- MgZnCd2Te4 (No. 8): r2SCAN atomic volume 33.1 Å^3/atom
- MgZn3Se3Te (No. 160): LDA electron effective mass 0.10 m0
- HfSnS4 (C2/m): rev-vdW-DF2 atomic volume 22.8 Å^3/atom
- CuPd (P3m1), on the lattice of RhPd: rev-vdW-DF2 theoretical band-gap energy 0.00 eV; vs experiment: unstrained CuPd (Pm-3m): band gap = 0 eV (metallic, no gap)
- ZnTiGa2 (No. 123), on the lattice of MgTiGa2: MS2 density of states within about 0.2 eV of the Fermi energy 0.323 states/eV per atom, ⟨v_F⟩ 6.466 10⁵ m/s
- Ta2Hf5 (I4/mmm): PBEsol lowest zone-centre optic mode frequency (negative when imaginary) 49.68 cm-1
- Sn2GeS2Se4 (No. 156): HISS theoretical minimum direct band gap 1.258 eV
- W2NbRu2Cu (No. 99), on the lattice of Ta2NbRu2Cu: WC density of states within about 0.2 eV of the Fermi energy 1.121 states/eV per atom
- Rb2ZrCl2Br4 (C2/m): HISS theoretical minimum direct band gap 4.552 eV
- SrZn2O3 (No. 71): AK13 harmonic mean of the directional hole effective masses 1.157 m0
- Heusler TiCu2Al, +2% biaxial strain in the (110) plane, other dimensions held: HSE06 (remark: without LO-TO splitting) highest optical phonon frequency at Γ 281 cm-1
- Ti2CO (No. 123): r2SCAN (remark: without LO-TO splitting) highest optical phonon frequency at Γ 577 cm-1
- La2Pt2Zn (Immm): SevenNet-0 (machine-learned potential) (remark: doubtful: it relaxed to a cell whose proportions differ from the given one's by over 8%) formation enthalpy -1.00 eV/atom
- Sr2OI2 (No. 72): SCAN+rVV10 theoretical minimum direct band gap 3.855 eV
- dinickel orthosilicate spinel: TASK largest single-site spin moment (m_max) 1.682 Bohr magnetons; vs experiment: Ni2SiO4 (Pnma): ordered moment = 2.03 μB (for Ni, 2 K, neutron powder diffraction)
- K2ScSbTe3S (No. 6): PBEsol atomic volume 30.9 Å^3/atom
- BaPt3 (No. 166): r2SCAN lattice parameter along the a axis 4.575 Å, cell length c 16.30 Å, mass density 12.18 g/cc, mean distance to the closest neighbouring atom 2.733 Å
- MgHgS2 (No. 166), +1% biaxial strain in the (0001) plane: r2SCAN+D3(BJ) theoretical minimum direct band gap 2.478 eV
- CaMn2O8 (No. 164): r2SCAN+D3(BJ) electron effective mass 1.79 m0
- CsLiSnBr4Cl2 (No. 5), -3% biaxial strain in the (001) plane: PET-MAD-S 1.6 (machine-learned potential) (remark: without LO-TO splitting) highest optical phonon frequency at Γ 304 cm-1
- barium aluminum tantalate (Ba2AlTaO6) (No. 225): HSE06 theoretical band-gap energy 5.14 eV
- rock-salt yttrium(III) nitride (No. 225), +3% uniaxial strain along [001]: HSE06 (remark: without LO-TO splitting) highest optical phonon frequency at Γ 234 cm-1
- TiAg3 (No. 139): PBEsol magnetic moment 0.11 μB/atom
- Al4Sb3N (No. 8): r2SCAN density of states within about 0.4 eV of the Fermi energy 0.189 states/eV per atom
- Sc3NiGa2Al3 (No. 189): HSE12s+SOC theoretical band-gap energy 0.00 eV
- Ba2CoAgN (No. 123): AM05 theoretical band-gap energy 0.00 eV
- CaLaAgGa (No. 216), on the lattice of CaLaCuGa: PBEsol lowest zone-centre optic mode frequency (negative when imaginary) 85.10 cm-1
- MgHgTe2 (No. 122): PBEsol+D3(BJ) atomic volume 33.1 Å^3/atom
- CsMgZn3As3 (No. 25): LDA (remark: doubtful: the gap is so narrow that the bands may be crossed or inverted) theoretical minimum direct band gap 0.116 eV
- NbPt2Al3 (No. 123): HSE06 (remark: doubtful: it includes the strain energy of another functional's geometry) formation enthalpy -0.88 eV/atom
- Ca2AlNO2 (No. 36): r2SCAN atomic volume 14.6 Å^3/atom
- strontium triarsenide (SrAs3) (No. 12): HSE06 (remark: doubtful: it includes the strain energy of another functional's geometry) formation enthalpy -0.66 eV/atom